BLYP predicts that CeRu2Si2 (I4/mmm) has a net spin moment of 0.17 μ_B/atom. PBE+U gives Ni3(BO3)2 kotoite (remark: in its own antiferromagnetic order) a net spin moment of 0.00 μ_B/atom. r²SCAN+rVV10 predicts that pyrite-type NiS2 (Pa-3) (remark: in its own antiferromagnetic order) has a net spin moment of 0.00 μ_B/atom. vdW-DF2 predicts that magnesiochromite (MgCr2O4) (remark: in its own antiferromagnetic order) has a net spin moment of 0.00 μ_B/atom. In experiments on Fe3P (I-4), the saturation moment per atom is 1.35 μB. OFR2 predicts that schreibersite (Fe3P) has a net spin moment of 1.47 μ_B/atom. DFT-PBE gives Yb2Ti2O7 (Fd-3m) a net spin moment of 0.18 μ_B/atom. PBE+D3 gives B2 CoAl (Pm-3m) a net spin moment of 0.00 μ_B/atom. Measurements on CuFe2O4 (spinel, Fd-3m) find a saturation moment per atom of 0.186 μB (from saturation magnetisation). r²SCAN+D4 gives inverse spinel CuFe2O4 (Imma) a net spin moment of 0.14 μ_B/atom. As measured, GdIr2 (Fd-3m) has a saturation moment per atom of 2.3 μB (MgCu2 type, 0 K). LAK predicts that GdIr2 (Fd-3m) has a net spin moment of 2.33 μ_B/atom. vdW-DF2 predicts that HoIr (Pm-3m) (remark: 4f moments left out) has a net spin moment of 0.00 μ_B/atom. r²SCAN0 predicts that C15 ZrMo2 has a net spin moment of 0.05 μ_B/atom. As measured, Fe3Al (Fm-3m) has a saturation moment per atom of 1.3 μB. LAK predicts that Fe3Al (Fm-3m) has a net spin moment of 2.04 μ_B/atom. HSE06+D3 gives γ-Ni31Si12 a net spin moment of 0.00 μ_B/atom. PBE+U predicts that Fe4O5 (Cmcm) (remark: in its own antiferromagnetic order) has a net spin moment of 0.00 μ_B/atom. DFT-PBE predicts that K6Yb3P5S20 (C2/c) has a net spin moment of 0.09 μ_B/atom. DFT-HSE06 predicts that Ca3Cr2Si3O12 (Ia-3d) (remark: in its own antiferromagnetic order) has a net spin moment of 0.00 μ_B/atom. r²SCAN+U predicts that triclinic CuWO4 (P-1) (remark: in its own antiferromagnetic order) has a net spin moment of 0.00 μ_B/atom. Experiment gives NiTiO3 (R-3) a saturation moment per atom of 0.446 μB (in a saturating field, 1.5 K, pulsed-field magnetisation). r²SCAN+rVV10 predicts that ilmenite NiTiO3 (R-3) (remark: in its own antiferromagnetic order) has a net spin moment of 0.00 μ_B/atom. r²SCANh predicts that Mn2SiO4 (Pnma) (remark: in its own antiferromagnetic order) has a net spin moment of 0.00 μ_B/atom. Experiment gives FeGe (cubic B20, P213) a saturation moment per atom of 0.5 μB. DFT (LDA) gives hexagonal FeGe (remark: in its own antiferromagnetic order) a net spin moment of 0.00 μ_B/atom. PBE+D3 gives Ca2CuO3 (Immm) (remark: in its own antiferromagnetic order) a net spin moment of 0.00 μ_B/atom. optB88-vdW predicts that MnSiO3 (P21/c) (remark: in its own antiferromagnetic order) has a net spin moment of 0.00 μ_B/atom. B3LYP predicts that Sc3CrO6 (R-3) (remark: in its own antiferromagnetic order) has a net spin moment of 0.00 μ_B/atom. B3LYP gives CrS (C2/c) (remark: in its own antiferromagnetic order) a net spin moment of 0.00 μ_B/atom. optB86b-vdW predicts that GGG (Gd3Ga5O12) (remark: in its own antiferromagnetic order) has a net spin moment of 0.00 μ_B/atom. As measured, ScFe2 (P63/mmc) has a net moment of 0.773 μB/atom (at 4 K, from magnetisation isotherms, on a powder). BLYP gives C14 ScFe2 a net spin moment of 0.90 μ_B/atom. DFT-r2SCAN gives Sc5Ga3 (P63/mcm) a net spin moment of 0.00 μ_B/atom. AM05 predicts that B2 ZrCo (Pm-3m) has a net spin moment of 0.00 μ_B/atom. r²SCANh gives CuB2O4 (I-42d) a net spin moment of 0.10 μ_B/atom. BLYP gives BaEu2ZnO5 (Pnma) a net spin moment of 1.33 μ_B/atom. OFR2 predicts that B2 TiNi has a net spin moment of 0.00 μ_B/atom. DFT-PBEsol gives NaVSi2O6 (C2/c) a net spin moment of 0.20 μ_B/atom.